First-principles data

According to an estimate of Ce³⁺'s light (r²SCAN+U ΔSCF and a learned potential's force constants, scaled to measurement), the strontium zirconium oxide Sr6ZrO8 (space group Fm-3m, #225) has an estimated photon energy of 5d → 4f emission from trivalent cerium of 2.37 eV.
According to an estimate of Ce³⁺'s light (r²SCAN+U ΔSCF and a learned potential's force constants, scaled to measurement), Li2BaTe2 (space group P-3m1) has an estimated photon energy of 5d → 4f emission from trivalent cerium of 2.71 eV.
At the an estimate of Ce³⁺'s light (PBEsol ΔSCF and a learned potential's force constants, scaled to measurement) level, LiYC2O6 (space group I-42d, #122) shows an estimated photon energy of 5d → 4f emission from trivalent cerium of 3.59 eV.
According to an estimate of Ce³⁺'s light (r²SCAN+U ΔSCF and a learned potential's force constants, scaled to measurement), Gd3B2O6F3 (space group C2/c, #15) has an estimated photon energy of 5d → 4f emission from trivalent cerium of 3.74 eV.
According to an estimate of Ce³⁺'s light (PBEsol ΔSCF and a learned potential's force constants, scaled to measurement), LuYO4 (space group Cm, #8) has an estimated photon energy of 5d → 4f emission from trivalent cerium of 2.54 eV.
At the an estimate of Ce³⁺'s light (r²SCAN+U ΔSCF and a learned potential's force constants, scaled to measurement) level, the barium strontium tantalum oxide Ba3SrTa2O9 (space group P6_3/m, #176) shows an estimated photon energy of 5d → 4f emission from trivalent cerium of 2.55 eV.
At the an estimate of Ce³⁺'s light (r²SCAN+U ΔSCF and a learned potential's force constants, scaled to measurement) level, the rubidium potassium gadolinium iodide Rb2KGdI6 (space group C2, #5) shows an estimated photon energy of 5d → 4f emission from trivalent cerium of 3.15 eV.
According to an estimate of Ce³⁺'s light (PBEsol ΔSCF and a learned potential's force constants, scaled to measurement), Sr3BO3P (space group P6_3/mmc, #194) has an estimated photon energy of 5d → 4f emission from trivalent cerium of 2.68 eV.
At the an estimate of Ce³⁺'s light (r²SCAN+U ΔSCF and a learned potential's force constants, scaled to measurement) level, BaSBr (space group Immm, #71) shows an estimated photon energy of 5d → 4f emission from trivalent cerium of 2.61 eV.
According to an estimate of Ce³⁺'s light (r²SCAN+U ΔSCF and a learned potential's force constants, scaled to measurement), HeCa3Al2O6 (space group I4/mmm, #139) has an estimated photon energy of 5d → 4f emission from trivalent cerium of 2.35 eV.
At the an estimate of Ce³⁺'s light (r²SCAN+U ΔSCF and a learned potential's force constants, scaled to measurement) level, H-type La2Si2O7 shows an estimated photon energy of 5d → 4f emission from trivalent cerium of 3.42 eV.
At the an estimate of Ce³⁺'s light (r²SCAN+U ΔSCF and a learned potential's force constants, scaled to measurement) level, the lithium barium sulfide Li2BaS2 (space group P-3m1, #164) shows an estimated photon energy of 5d → 4f emission from trivalent cerium of 2.62 eV.
At the an estimate of Ce³⁺'s light (r²SCAN+U ΔSCF and a learned potential's force constants, scaled to measurement) level, GdNa3I3Cl3 (space group R3, #146) shows an estimated photon energy of 5d → 4f emission from trivalent cerium of 3.32 eV.
At the an estimate of Ce³⁺'s light (PBEsol ΔSCF and a learned potential's force constants, scaled to measurement) level, CaMgS2 (space group R-3m) shows an estimated photon energy of 5d → 4f emission from trivalent cerium of 2.60 eV.
According to an estimate of Ce³⁺'s light (r²SCAN+U ΔSCF and a learned potential's force constants, scaled to measurement), monoclinic La2SiO5 has an estimated photon energy of 5d → 4f emission from trivalent cerium of 3.28 eV.
According to an estimate of Ce³⁺'s light (r²SCAN+U ΔSCF and a learned potential's force constants, scaled to measurement), the potassium sodium gadolinium bromide KNa2GdBr6 (space group R3, #146) has an estimated photon energy of 5d → 4f emission from trivalent cerium of 3.41 eV.